Simulation summary

formula & symmetry & system & theory & average volume per atom [Å3/atom] & observed \\
\hline
wurtzite GaN & P63mc & - & GGA-PBEsol & 11.4 & volume 11.52 Å³/atom (diffraction) \\
NiPtAl & I4mm & - & PW91 & 13.3 & - \\
GeSi$_{3}$ & P3m1 & (0001)-plane biaxial strain: -0.8% & r²SCAN & 20.4 & - \\
wurtzite BP & P63mc & - & GGA-PBEsol & 11.5 & BP (F-43m): volume 11.68 Å³/atom (diffraction) \\
ZrSiS & P4/nmm & - & GGA-PBE & 17.1 & volume 16.95 Å³/atom (diffraction) \\
BAlP$_{2}$ & P3m1 & - & RPBE & 16.5 & - \\
Ti$_{2}$NbCN$_{2}$ & I4/mmm & - & LDA & 9.8 & - \\
rock-salt NbC & Fm-3m & at 5 GPa & r²SCAN & 11.1 & NbC (Fm-3m) at ambient pressure: volume 11.16 Å³/atom (diffraction) \\
rock-salt TiN & - & - & GGA-PBEsol & 9.3 & volume 9.51 Å³/atom (diffraction) \\
SiC & P6$_{3}$/mmc & - & GFN1-xTB (tight binding) & 9.6 & SiC (27-layer polytype, R3m): volume 10.34 Å³/atom (diffraction) \\
B$_{3}$Sb$_{2}$As & Imm2 & - & GGA-PBEsol & 16.4 & - \\
GePbC2 & P-4m2 & - & LDA & 14.0 & - \\